Calculated properties

Q: What does PBE give for orthorhombic HfTiO<sub>4</sub> (hafnium titanate) [Pmn2<sub>1</sub>, #31]?
A: The unit-cell parameter a is 3.118 Å, the b lattice parameter is 9.486 Å, the unit-cell edge length c is 4.737 Å, the volumetric mass density is 6.882 g/cm³, the mean nearest-neighbour distance is 2.003 Å and the d<sub>min</sub>(Ti–first shell) is 1.949 Å.
When HfTiO4 (Pbcn) is measured, the density is 7.21 g/cm³.

Task: estimate the PBEsol result for In4AlPSb4 [P4mm] (at 2 GPa).
Answer: unit-cell parameter a 3.894 Å, unit-cell edge length c 16.34 Å, volumetric mass density 6.730 g/cm³, mean nearest-neighbour distance 2.857 Å, d<sub>min</sub>(Al–first shell) 2.899 Å and distance from Al to its farthest first-shell neighbor 3.411 Å

Q: What does PBE+D3(BJ) give for BiNbBr8 [C2/m] (+0.75% biaxial strain in the (001) plane)?
A: The unit-cell parameter a is 12.17 Å, the b lattice parameter is 8.100 Å, the unit-cell edge length c is 8.858 Å, the volumetric mass density is 4.812 g/cm³, the mean nearest-neighbour distance is 2.603 Å and the d<sub>min</sub>(Bi–first shell) is 2.756 Å.

Task: estimate the PBE result for monoclinic cobalt zinc fluoride (Co<sub>3</sub>ZnF<sub>8</sub>) [P2/m, #10] (+3% uniaxial strain along [010]).
Answer: unit-cell parameter a 4.681 Å, b lattice parameter 3.318 Å, unit-cell edge length c 9.361 Å, volumetric mass density 4.501 g/cm³, mean nearest-neighbour distance 2.015 Å and d<sub>min</sub>(F–first shell) 2.008 Å

Task: estimate the r2SCAN result for monoclinic Pt<sub>8</sub>Ge<sub>3</sub>Si<sub>5</sub> [Pm, #6] (+1% uniaxial strain along [100]).
Answer: unit-cell parameter a 5.720 Å, b lattice parameter 7.274 Å, unit-cell edge length c 6.017 Å, volumetric mass density 12.73 g/cm³, mean nearest-neighbour distance 2.432 Å and d<sub>min</sub>(Ge–first shell) 2.498 Å

Task: estimate the PBEsol result for cubic Mo<sub>6</sub>PtAl intermetallic [Pm-3, #200] (+2.25% uniaxial strain along [111]).
Answer: unit-cell parameter a 4.954 Å, volumetric mass density 10.90 g/cm³, mean nearest-neighbour distance 2.515 Å, d<sub>min</sub>(Al–first shell) 2.743 Å, distance from Al to its farthest first-shell neighbor 2.776 Å and mean strain normal to the load axis -0.710 %

Task: estimate the PBE result for tetragonal titanium tantalum carbide (TiTaC<sub>2</sub>) [P4/mmm, #123].
Answer: unit-cell parameter a 3.123 Å, unit-cell edge length c 4.400 Å, volumetric mass density 9.784 g/cm³ and mean nearest-neighbour distance 2.200 Å

Task: estimate the PBE result for rhombohedral perovskite potassium niobate.
Answer: unit-cell parameter a 5.735 Å, unit-cell edge length c 7.059 Å, volumetric mass density 4.460 g/cm³, mean nearest-neighbour distance 2.071 Å and minimum pair distance r<sub>min</sub> around Nb sites 1.893 Å
In experiments on KNbO3 (Amm2), the density is 4.64 g/cm³ (298 K).

Q: What does rev-vdW-DF2 give for orthorhombic PbSe (lead selenide) [Cmcm, #63] (-1.2% uniaxial strain along [100])?
A: The unit-cell parameter a is 4.230 Å, the b lattice parameter is 11.97 Å, the unit-cell edge length c is 4.507 Å, the volumetric mass density is 8.324 g/cm³, the mean nearest-neighbour distance is 2.851 Å and the d<sub>min</sub>(Pb–first shell) is 2.851 Å.
Measurements on unstrained PbSe (rock salt, Fm-3m) find a density of 8.26 g/cm³.

Task: estimate the PBEsol result for hexagonal Co<sub>2</sub>Sn intermetallic [P6<sub>3</sub>/mmc, #194] (at 10 GPa).
Answer: unit-cell parameter a 4.160 Å, unit-cell edge length c 5.041 Å, volumetric mass density 10.40 g/cm³, mean nearest-neighbour distance 2.441 Å and Co-site bond distance averaged over the first neighbor shell 2.644 Å
In the lab, Co2Sn (P63/mmc) at ambient pressure shows a = 4.109, c = 5.18 Å (diffraction).

Task: estimate the PBE result for GeWO5 [I4mm] (at 2 GPa).
Answer: unit-cell parameter a 5.092 Å, unit-cell edge length c 8.801 Å, volumetric mass density 4.897 g/cm³, mean nearest-neighbour distance 1.814 Å, d<sub>min</sub>(O–first shell) 1.800 Å and distance from O to its farthest first-shell neighbor 1.865 Å

Q: What does PBEsol give for monoclinic CuAl<sub>7</sub> intermetallic [C2/m, #12]?
A: The unit-cell parameter a is 9.698 Å, the b lattice parameter is 5.623 Å, the unit-cell edge length c is 4.801 Å, the volumetric mass density is 3.392 g/cm³, the mean nearest-neighbour distance is 2.751 Å and the angle β between the conventional lattice vectors a and c is 109.3 degrees.

Q: What does PBE give for orthorhombic CdSb (cadmium antimonide) [Pbca, #61]?
A: The unit-cell parameter a is 6.597 Å, the b lattice parameter is 8.415 Å, the unit-cell edge length c is 8.720 Å, the volumetric mass density is 6.426 g/cm³, the mean nearest-neighbour distance is 2.854 Å and the d<sub>min</sub>(Sb–first shell) is 2.854 Å.
As measured, it has a = 6.47 Å (300 K, on the paper's own axes) and a density of 6.92 g/cm³ (orthorhombic).

Q: What does PBEsol give for orthorhombic Fe<sub>2</sub>PtNi<sub>5</sub> intermetallic [Pmmm, #47] (-1.2% biaxial strain in the (100) plane)?
A: The unit-cell parameter a is 3.615 Å, the b lattice parameter is 3.525 Å, the unit-cell edge length c is 7.006 Å, the volumetric mass density is 11.16 g/cm³, the mean nearest-neighbour distance is 2.456 Å and the d<sub>min</sub>(Fe–first shell) is 2.424 Å.

Q: What does PBEsol give for Cu3Au-type VPt<sub>3</sub>?
A: The unit-cell parameter a is 3.868 Å, the volumetric mass density is 18.25 g/cm³ and the mean nearest-neighbour distance is 2.735 Å.
When it is measured, a = 3.87 Å (diffraction).

Q: What does PBEsol give for trigonal NbSiC<sub>2</sub> [P3m1, #156] (-0.75% uniaxial strain along [1-100])?
A: The unit-cell parameter a is 3.171 Å, the unit-cell edge length c is 16.53 Å, the volumetric mass density is 4.995 g/cm³, the mean nearest-neighbour distance is 1.952 Å, the d<sub>min</sub>(Nb–first shell) is 2.036 Å and the distance from Nb to its farthest first-shell neighbor is 2.160 Å.

Q: What does PBEsol give for tetragonal nickel indium arsenide (Ni<sub>6</sub>InAs) [P4/mmm, #123]?
A: The unit-cell parameter a is 3.613 Å, the unit-cell edge length c is 7.199 Å, the volumetric mass density is 9.572 g/cm³, the mean nearest-neighbour distance is 2.494 Å, the d<sub>min</sub>(In–first shell) is 2.555 Å and the distance from In to its farthest first-shell neighbor is 2.629 Å.

Q: What does PBE give for orthorhombic Fe<sub>5</sub>Co<sub>3</sub> intermetallic [Cmmm, #65] (-0.75% biaxial strain in the (001) plane)?
A: The unit-cell parameter a is 2.809 Å, the b lattice parameter is 4.006 Å, the unit-cell edge length c is 16.14 Å, the volumetric mass density is 8.341 g/cm³, the mean nearest-neighbour distance is 2.446 Å and the d<sub>min</sub>(Fe–first shell) is 2.446 Å.

Task: estimate the PBE result for h-TiAl<sub>2</sub> (-1.2% biaxial strain in the (001) plane).
Answer: unit-cell parameter a 3.887 Å, b lattice parameter 12.01 Å, unit-cell edge length c 4.041 Å, volumetric mass density 3.586 g/cm³, mean nearest-neighbour distance 2.710 Å and d<sub>min</sub>(Ti–first shell) 2.705 Å
Experiment gives TiAl2 (Cmmm) a = 3.959, b = 12.094 Å (diffraction, on the paper's own axes). Experiment gives unstrained TiAl2 (I41/amd) a density of 3.512 g/cm³ (X-ray density).

Q: What does PBEsol give for RuNiSi4 [R-3m] (at 7.5 GPa)?
A: The unit-cell parameter a is 3.802 Å, the unit-cell edge length c is 19.19 Å, the volumetric mass density is 5.643 g/cm³, the mean nearest-neighbour distance is 2.317 Å, the d<sub>min</sub>(Si–first shell) is 2.290 Å and the distance from Si to its farthest first-shell neighbor is 2.849 Å.

Task: estimate the PBEsol result for Sn2SiGeO8 [Pmmm] (+0.5% biaxial strain in the (001) plane).
Answer: unit-cell parameter a 3.021 Å, b lattice parameter 6.446 Å, unit-cell edge length c 6.524 Å, volumetric mass density 6.092 g/cm³, mean nearest-neighbour distance 1.912 Å and d<sub>min</sub>(Sn–first shell) 1.975 Å

Task: estimate the PBE result for trigonal gallium aluminum nitride (GaAl<sub>5</sub>N<sub>6</sub>) [P31m, #157].
Answer: unit-cell parameter a 5.442 Å, unit-cell edge length c 5.061 Å, volumetric mass density 3.693 g/cm³, mean nearest-neighbour distance 1.907 Å, d<sub>min</sub>(N–first shell) 1.894 Å and distance from N to its farthest first-shell neighbor 1.983 Å

Q: What does PBEsol give for tetragonal barium zirconium tin oxide (Ba<sub>2</sub>ZrSnO<sub>6</sub>) [P4/mmm, #123] (-1.2% biaxial strain in the (001) plane)?
A: The unit-cell parameter a is 4.116 Å, the unit-cell edge length c is 8.318 Å, the volumetric mass density is 6.843 g/cm³, the mean nearest-neighbour distance is 2.228 Å, the d<sub>min</sub>(Sn–first shell) is 2.058 Å and the distance from Sn to its farthest first-shell neighbor is 2.061 Å.

Task: estimate the r2SCAN result for monoclinic Cd<sub>3</sub>Zn<sub>2</sub>S<sub>3</sub>Se<sub>2</sub> [Cm, #8] (+2.25% uniaxial strain along [001]).
Answer: unit-cell parameter a 13.44 Å, b lattice parameter 4.046 Å, unit-cell edge length c 10.29 Å, volumetric mass density 4.921 g/cm³, mean nearest-neighbour distance 2.455 Å and d<sub>min</sub>(Se–first shell) 2.467 Å